compound  symmetry  system  lab value  functional  remark  result
HfZr2N3  I4/mmm  -  -  DFT-LDA  -  average DOS within approximately ±0.2 eV of the Fermi level 0.314 states/eV per atom
alpha-cristobalite SiO2(100)  -  10.2 Å film  SiO2 (amorphous): electron affinity 0.9 eV (300 K, approximate)  HSE06@PBE  -  conduction band minimum below the vacuum level 4.27 eV
Ge1 Si1  R-3m  -  -  GGA-PBEsol  -  enthalpy of formation 0.01 eV per atom
Ge1 O4 Si1  C2221  -  -  r²SCAN  -  atomic volume 14.3 Å³ per atom
Ge5 Si3 Sn2  I-4m2  Sb substitutional on Si (site 2 of 2), 1 in 9  -  DFT-LDA  doubtful: it includes the strain energy of another functional's geometry  substitution energy E_sub 0.71 eV
Ag3 O4(010)  P21/c  9.2 Å film  -  r2SCAN+D3(BJ)  -  average DOS within approximately ±0.2 eV of the Fermi level 0.578 states/eV per atom
zinc-blende HgTe  -  -  C11 53.6 GPa (zinc blende, 300 K), C12 36.6 GPa (cubic)  r²SCAN  -  elastic stiffness constant C11 47.87 GPa; elastic stiffness constant C12 36.23 GPa
Li2 O1  Fm-3m  -  volume 8.22 Å³/atom (diffraction)  GGA-PBEsol  -  atomic volume 8.0 Å³ per atom
Ge2 Pt1  Pnnm  -  -  revPBE  -  average DOS within approximately ±0.2 eV of the Fermi level 0.338 states/eV per atom
F4 Ni1 Pt1  Cmmm  -  -  DFT-LDA  doubtful  maximum spin magnetic moment on a single atom 1.337 μ_B
Fe2 Ni1  I4/mmm  -  -  GGA-PBEsol  -  net magnetic moment μ 1.81 Bohr magnetons per atom
ZrTiSe3Te  Pm  sheet, 3 layers  -  r2SCAN+D3(BJ)  doubtful  work function 5.21 eV
pyrite-type OsS2  -  Ta substitutional on Os, 25% Ta  -  HSE  -  calculated energy gap between occupied and unoccupied states 0.000 eV
rock-salt TaC  Fm-3m  (001) surface, 9.0 Å film  -  GGA-PBE  -  average DOS within approximately ±0.2 eV of the Fermi level 0.303 states/eV per atom
K3ClI2  P-3m1  S substituting for I, 1 in 8  -  r2SCAN+D3(BJ)  -  net magnetic moment of the simulation cell (spin only) 1 μ_B; maximum spin magnetic moment on a single atom 0.787 μ_B
GaAl3O6  R3  Sn substituting for Al (site 1 of 3), 1 in 12  -  LAK  doubtful: it includes the strain energy of another functional's geometry  substitution energy E_sub 7.10 eV
Al10 Co1 Mo1  R-3  -  -  MACE-MPA-0 (machine-learned potential)  -  elastic stiffness constant C44 48.96 GPa; VRH Poisson's ratio 0.316
Cd3 Hg1 Se8 Zn4  R3m  -  -  DFT-LDA  -  enthalpy of formation -0.47 eV per atom
Co1 Ni2 Si6(001)  Immm  17.0 Å film  -  PET-OMat-S (machine-learned potential)  -  surface energy 1.32 J m-2
F6 Na1 Rb1 Ti1(110)  F-43m  12.0 Å film  -  GGA-PBE  -  ionization energy 8.33 eV
NiAs-type AuSn  -  Cu substitutional on Au, 6.25% Cu  -  GGA-PBE  -  average DOS within approximately ±0.4 eV of the Fermi level 0.344 states/eV per atom
SnSi2Ge3  Imm2  (010) surface, 12.0 Å film, hydrogen-capped  -  GGA-PBEsol  -  ionization energy 4.12 eV
Ge2 O8 Ti1 Zr1  Immm  -  -  rigid-ion Morse (force field)  -  atomic volume 10.5 Å³ per atom
Mo1 W2(110)  Cmme  3.8 Å film  -  DFT-LDA  -  mean NN distance 2.449 angstrom; film thickness (nucleus to nucleus) 2.247 angstrom; minimum interatomic distance 2.306 angstrom
Se5 Te1  C2  -  -  PBEsol+D3(BJ)  -  enthalpy of formation -0.01 eV per atom
Bi1 S3 Sb1  Cm  2D sheet, 3 layers  -  r2SCAN+rVV10  -  energy of cleavage 0.24 J m-2
O4 Ti1 Zr1(001)  I41/a  10.4 Å film  bulk O4 Ti1 Zr1 (alloy, Pbcn): band gap 3.65 eV (diffuse reflectance at room temperature)  GGA-PBE  -  calculated smallest direct gap 3.154 eV
Al2 O6 Sc1 Y1  Imm2  -  -  r²SCAN  -  avg. distance from Sc to its 5 NNs 2.157 angstrom
CuZnO2  P3m1  N substituting for O (site 3 of 6), 1 in 18  -  r2SCAN+D3(BJ)-ATM  -  substitution energy E_sub 4.02 eV
Bi1 Sb3 Se1 Te5  P1  -  -  PBE0  doubtful: the step to a band edge, which was taken from another method's bands, may not hold here  calculated band-gap energy 0.77 eV
Mo  Im-3m  (001) surface, 9.5 Å film  -  GGA-PBE  -  mean NN distance 2.645 angstrom; film thickness (nucleus to nucleus) 7.575 angstrom; minimum interatomic distance 2.621 angstrom
Mo1 N1 Ti1  P3m1  -  -  GGA-PBEsol  -  atomic volume 12.0 Å³ per atom